dolomite (CaMg(CO3)2): calculated and measured properties

### C12
| source | value | notes |
|---|---|---|
| LDA | 81.2 GPa | calculated |
| vdW-DF-cx | 66.7 GPa | calculated |
| revPBE | 57.5 GPa | calculated |
| vdW-DF2 | 64.4 GPa | calculated |
| r2SCAN | 71.9 GPa | calculated |
| PBE0 | 68.6 GPa | calculated |
| PBEsol | 71.4 GPa | calculated |
| r2SCANh | 72.8 GPa | calculated |
| RPBE | 56.3 GPa | calculated |
| HSE06 | 68.4 GPa | calculated |
| LAK | 74.8 GPa | calculated |
| HSEsol | 74 GPa | calculated |
| PBE | 63.9 GPa | calculated |
| AM05 | 65 GPa | calculated |
| expt. | 71 GPa | dolomite, 298 K |
| expt. | 68.5 GPa | Brillouin scattering |
| expt. | 69 GPa | Brillouin scattering |

### Density
| source | value | notes |
|---|---|---|
| r2SCAN+U | 2.88 g/cm³ | calculated |
| HSE06 | 2.85 g/cm³ | calculated |
| PBEsol | 2.882 g/cm³ | calculated |
| r2SCAN | 2.88 g/cm³ | calculated |
| r2SCAN+rVV10 | 2.91 g/cm³ | calculated |
| PBE | 2.77 g/cm³ | calculated |
| PBE0 | 2.85 g/cm³ | calculated |
| expt. | 2.9 g/cm³ | dolomite, specific gravity |

### Lattice constant a
| source | value | notes |
|---|---|---|
| LDA | 4.761 Å | calculated |
| revPBE | 4.895 Å | calculated |
| r2SCAN | 4.81 Å | calculated |
| r2SCAN+D4 | 4.809 Å | calculated |
| PBEsol | 4.818 Å | calculated |
| vdW-DF-cx | 4.827 Å | calculated |
| HSE06 | 4.809 Å | calculated |
| PBE | 4.854 Å | calculated |
| PBE0 | 4.808 Å | calculated |
| r2SCAN0 | 4.782 Å | calculated |
| r2SCAN+rVV10 | 4.8 Å | calculated |
| MS2 | 4.808 Å | calculated |
| HSE06+D3 | 4.785 Å | calculated |
| rVV10 | 4.846 Å | calculated |
| expt. | 4.81 Å | dolomite |

### C13
| source | value | notes |
|---|---|---|
| AM05 | 54.9 GPa | calculated |
| PBE0 | 57.9 GPa | calculated |
| r2SCAN+rVV10 | 66.1 GPa | calculated |
| vdW-DF-cx | 57.9 GPa | calculated |
| revPBE | 45.2 GPa | calculated |
| PBEsol | 61.73 GPa | calculated |
| PBE | 53 GPa | calculated |
| r2SCAN0 | 64.3 GPa | calculated |
| rev-vdW-DF2 | 59.1 GPa | calculated |
| vdW-DF3-opt2 | 61.1 GPa | calculated |
| BLYP | 49.4 GPa | calculated |
| HSE06 | 57.5 GPa | calculated |
| LDA | 71.9 GPa | calculated |
| r2SCAN | 62.3 GPa | calculated |
| expt. | 57.4 GPa | dolomite |
| expt. | 59 GPa | Brillouin scattering |

### Lattice constant c
| source | value | notes |
|---|---|---|
| B3LYP | 16.2 Å | calculated |
| r2SCAN | 15.91 Å | calculated |
| BLYP | 16.38 Å | calculated |
| HSE06 | 16.09 Å | calculated |
| optB86b-vdW | 15.9 Å | calculated |
| SCAN | 15.87 Å | calculated |
| PBE | 16.22 Å | calculated |
| RPBE | 16.61 Å | calculated |
| rev-vdW-DF2 | 15.92 Å | calculated |
| PBE0 | 16.08 Å | calculated |
| BEEF-vdW | 16.34 Å | calculated |
| LDA | 15.51 Å | calculated |
| optB88-vdW | 15.92 Å | calculated |
| PBEsol | 15.85 Å | calculated |
| expt. | 15.984 Å | dolomite, single crystal, X-ray diffraction |

### Grüneisen parameter at 300 K
| source | value | notes |
|---|---|---|
| PET-OMAD-S (machine-learned potential) | 0.924 | calculated |
| PBEsol | 1.011 | calculated |
| expt. | 1.06 | dolomite, 298 K |
| expt. | 1.087 | single crystal, 298 K, thermodynamic, with Hill average bulk modulus |

### C44
| source | value | notes |
|---|---|---|
| revPBE+D3 | 40.1 GPa | calculated |
| vdW-DF-cx | 41.2 GPa | calculated |
| MS2 | 41.4 GPa | calculated |
| optB88-vdW | 42.2 GPa | calculated |
| HSE06 | 40.4 GPa | calculated |
| LDA | 45.7 GPa | calculated |
| PBE | 36.6 GPa | calculated |
| PBE0 | 40.7 GPa | calculated |
| SCAN | 45 GPa | calculated |
| optB86b-vdW | 41.8 GPa | calculated |
| r2SCAN | 42.3 GPa | calculated |
| revTPSS | 39.8 GPa | calculated |
| B3LYP | 39.6 GPa | calculated |
| rev-vdW-DF2 | 41.5 GPa | calculated |
| expt. | 39.8 GPa | ultrasonic |
| expt. | 40.5 GPa | Brillouin scattering |

### Poisson's ratio
| source | value | notes |
|---|---|---|
| LDA | 0.303 | calculated |
| r2SCAN | 0.292 | calculated |
| AM05 | 0.287 | calculated |
| MS2 | 0.29 | calculated |
| revPBE | 0.281 | calculated |
| r2SCAN0 | 0.291 | calculated |
| PBE0 | 0.287 | calculated |
| SCAN | 0.288 | calculated |
| HSE06 | 0.287 | calculated |
| LAK | 0.296 | calculated |
| optB88-vdW | 0.29 | calculated |
| vdW-DF-cx | 0.288 | calculated |
| PBE | 0.288 | calculated |
| PBEsol | 0.295 | calculated |
| expt. | 0.3 | dolomite, isotropic polycrystal average |
| expt. | 0.292 | trigonal, 298 K, Hill average of single-crystal stiffnesses, ultrasonic pulse |
| expt. | 0.295 | dolomite |

### Volume
| source | value | notes |
|---|---|---|
| vdW-DF3-opt2 | 10.65 Å³/atom | calculated |
| revTPSS | 10.81 Å³/atom | calculated |
| BLYP | 11.27 Å³/atom | calculated |
| BEEF-vdW | 11.19 Å³/atom | calculated |
| PBE+D3 | 10.77 Å³/atom | calculated |
| r2SCAN | 10.64 Å³/atom | calculated |
| PBE0 | 10.73 Å³/atom | calculated |
| PBEsol | 10.62 Å³/atom | calculated |
| LDA | 10.19 Å³/atom | calculated |
| revPBE | 11.43 Å³/atom | calculated |
| HSE06 | 10.74 Å³/atom | calculated |
| PBE | 11.04 Å³/atom | calculated |
| r2SCAN0 | 10.49 Å³/atom | calculated |
| HSEsol | 10.44 Å³/atom | calculated |
| expt. | 10.69 Å³/atom | diffraction |
| expt. | 10.67 Å³/atom | 297 K, diffraction |
| expt. | 10.71 Å³/atom | diffraction |

### C11
| source | value | notes |
|---|---|---|
| optB88-vdW | 207 GPa | calculated |
| LDA | 226 GPa | calculated |
| vdW-DF-cx | 200 GPa | calculated |
| HSEsol | 217 GPa | calculated |
| vdW-DF2 | 196 GPa | calculated |
| PBE | 188 GPa | calculated |
| PBEsol | 205.9 GPa | calculated |
| MS2 | 210 GPa | calculated |
| BEEF-vdW | 186 GPa | calculated |
| PBE0 | 205 GPa | calculated |
| rev-vdW-DF2 | 204 GPa | calculated |
| HSE06 | 205 GPa | calculated |
| r2SCAN | 212 GPa | calculated |
| r2SCANh | 216 GPa | calculated |
| expt. | 205 GPa | dolomite, 298 K |
| expt. | 206 GPa | Brillouin scattering |
| expt. | 204.1 GPa | Brillouin scattering |